At the BEEF-vdW level, Fe3PbGe2 (P-6m2) (on the lattice of Fe3Sn2Pb) shows a density of states within about 0.2 eV of the Fermi level of 0.608 states/eV per atom, a spin polarisation near the Fermi level of -14.39 % and a largest spin moment on one atom of 2.525 μB.

According to DFT (PBEsol), In2O3 (Pbcn) (+1.5% uniaxial strain along [010]) has an energy relative to the unstrained cell of 1.725 meV/atom and a uniaxial stress, positive in tension of 3.009 GPa.

At the MACE-MPA-0 (machine-learned potential) level, TlGaPBi (Cc) (remark: without LO-TO splitting) shows a highest zone-center phonon frequency of 305 cm-1.

At the HSE06 hybrid DFT level, orthorhombic InVO4 (+1.5% biaxial strain parallel to (100)) shows a calculated band gap of 4.71 eV.

According to BEEF-vdW, CaAuLi intermetallic (No. 44) (at p = 1.5 GPa) has a volume of 22.3 Å³/atom.

At the DFT (PBEsol) level, CoIn2 (I4/mcm) shows a volume of 18.2 Å³/atom. In experiments on CoIn2 (Fddd), the volume is 18.46 Å³/atom (diffraction).

According to DFT (PBEsol), V4CN (No. 164) has an elastic constant C33 of 471.4 GPa, an elastic constant C44 of 95.52 GPa, a Drude plasma energy (mean over directions) of 4.111 eV, a Drude plasma energy (in the basal plane) of 4.029 eV, a Drude plasma energy (along c) of 4.270 eV and a resistivity times mean free path, ρλ (mean over directions) of 10.67 10⁻¹⁶ Ω m².

According to optB88-vdW, rubidium palladium platinum hydride (Rb4PdPtH4) (No. 65) has a mean electron effective mass of 0.33 m_e.